At the EAM (force field) level, L12 TiCo3 [Pm-3m] (remark: without LO-TO splitting) shows a top optical phonon of 328 cm-1.
According to PET-OMAD-S+D3(BJ) (machine-learned potential), tetragonal scandium thiophosphate (ScPS4) [No. 82] has a lowest optical phonon at the zone centre (negative if imaginary) of 94.40 cm⁻¹.
At the DFT-PBE level, Pb4S3Se [R-3m] (+3% shear strain between [1-100] and [0001]) shows an energy relative to the unstrained cell of 3.202 meV/atom and a shear stress of 1.217 GPa.
At the SevenNet-0 (machine-learned potential) level, B20 CoSi [P213] (remark: without LO-TO splitting) shows a top optical phonon of 420 cm-1. Experimentally, CoSi (P213) has a highest zone-centre phonon of 423.4 cm⁻¹ (B20 cubic, single crystal, 40 K, inelastic neutron scattering).
At the DFT-PBEsol level, rhombohedral Ge4SnSiN8 [No. 160] ((0001) biaxial strain, ε = +0.5%) shows a mean electron mass of 0.43 m_e.
At the rev-vdW-DF2 level, Sn3SeO6 [P-1] (+0.8% biaxial strain in the (001) plane) (remark: doubtful) shows a hole mass (harmonic mean over directions) of 2.321 m_e.
According to SevenNet-0 (machine-learned potential), La2Pd2GaAs [Imm2] has a volume of 23.2 Å³/atom.
At the PET-OMat-S (machine-learned potential) level, orthorhombic Zn3Hg2SeTe4 [No. 44] ((001) biaxial strain, ε = +3%) shows a volume of 31.8 Å³/atom.
According to PBE+D4, cristobalite-type gallium phosphate [No. 20] has a volume of 13.3 Å³/atom. When it is measured, the volume is 13.89 Å³/atom (diffraction).
According to DFT-PBE, orthorhombic PtWSi [No. 63] has a calculated band gap of 0.00 eV.
According to DFT (LDA), a freestanding sheet of AlBP2 has an electron affinity of 3.84 eV.
According to DFT-PBE, LiAgH2 [Pmn21] has a mean electron mass of 0.59 m_e.
According to SCAN, W2Al5N7 [P-6m2] has a density of states within about 0.4 eV of the Fermi level of 0.202 states/eV per atom.
According to DFT-r2SCAN, C54 TiGe2 [Fddd] (-1.5% biaxial strain in the (001) plane) has a lattice constant a of 4.969 Å, a lattice constant b of 8.493 Å, a lattice constant c of 8.798 Å, a density of 6.910 g/cm³, a mean distance to the nearest neighbour of 2.622 Å and a shortest distance from Ge to its first shell of neighbours of 2.622 Å. As measured, TiGe2 (Fddd) has a = 8.618, b = 5.037, c = 8.796 Å (powder XRD, on the paper's own axes). As measured, unstrained TiGe2 (TiSi2 type, Fddd) has a density of 6.69 g/cm³ (X-ray).
At the MACE-MPA-0+D3(BJ) (machine-learned potential) level, wurtzite MgO [P63mc] (remark: without LO-TO splitting) shows a top optical phonon of 529 cm-1. When MgO (rocksalt, Fm-3m) is measured, the highest zone-centre phonon is 401 cm⁻¹ (powder, IR absorption).
At the DFT (LDA) level, tetragonal potassium niobate (KNbO3) [No. 99] ((001) biaxial strain, ε = +1.5%) shows a volume of 12.7 Å³/atom. Experiment gives unstrained KNbO3 (P4mm) a volume of 12.98 Å³/atom (diffraction).
At the DFT (LDA) level, BaCaF2Cl2 [P4mm] shows an energy of formation of -3.47 eV/atom.
At the DFT-PBEsol level, CuAuSn8 [C222] shows a volume of 24.1 Å³/atom.
At the DFT (LDA) level, a freestanding sheet of ReMoSe4 shows a work function of 4.56 eV.
At the PBE+U level, rutile SnO2 [P42/mnm] shows a calculated band gap of 0.63 eV. Experimentally, it has a band gap of 3.6 eV (tetragonal).
According to DFT-PBE, a sheet of Bi2Se3 (+3% biaxial strain in its plane) has an ionization energy of 6.09 eV.
According to SCAN, MnFeNi6 [P4/mmm] (remark: doubtful: it includes the strain energy of another functional's geometry) has an energy of formation of -0.20 eV/atom.
According to rev-vdW-DF2, hexagonal ReWS4 [No. 187] (6 GPa) has a density of states within about 0.2 eV of the Fermi level of 0.503 states/eV per atom and a largest spin moment on one atom of 0.000 μB.
According to DFT-r2SCAN, titanium nitride (TiN) has a bulk modulus of 300 GPa. As measured, TiN (Fm-3m) has a bulk modulus of 270 GPa (polycrystal, 298 K).
According to DFT-r2SCAN, trigonal IrRu6 [No. 164] (+1.6% (10-10) biaxial strain, out-of-plane dimension fixed) has a calculated band gap of 0.00 eV.
According to PBE+D3(BJ), Ge3Si3N8 [R-3m] (+1% biaxial strain in the (0001) plane) has a volume of 9.4 Å³/atom.
According to PET-OMAD-S (machine-learned potential), rhombohedral MoHfLi2O6 [No. 146] has a shear modulus (Hill average) of 67.95 GPa, a Young's modulus (Hill average) of 168.7 GPa, an elastic constant C11 of 191.0 GPa, an elastic constant C12 of 51.36 GPa, an elastic constant C13 of 70.10 GPa and an elastic constant C33 of 219.7 GPa.
According to DFT-PBEsol, orthorhombic Ti2SeS [No. 25] ((010) biaxial strain, ε = +2.4%) (remark: doubtful) has a density of states within about 0.2 eV of the Fermi level of 0.188 states/eV per atom.
At the LAK level, Zr3TiN4 [R-3m] (remark: doubtful: it includes the strain energy of another functional's geometry) shows an energy of formation of -1.77 eV/atom.
At the optB88-vdW level, tetragonal SnSrBr4 [No. 129] shows a hole mass (harmonic mean over directions) of 0.991 m_e.
According to DFT-PBEsol, orthorhombic ZnSb [Pbca] (at 4 GPa) has a volume of 22.4 Å³/atom. When ZnSb (Pbca) at ambient pressure is measured, the volume is 24.41 Å³/atom (diffraction).
At the HSE03 level, PbTiO2S [Amm2] (at 4 GPa) shows a calculated band gap of 1.63 eV.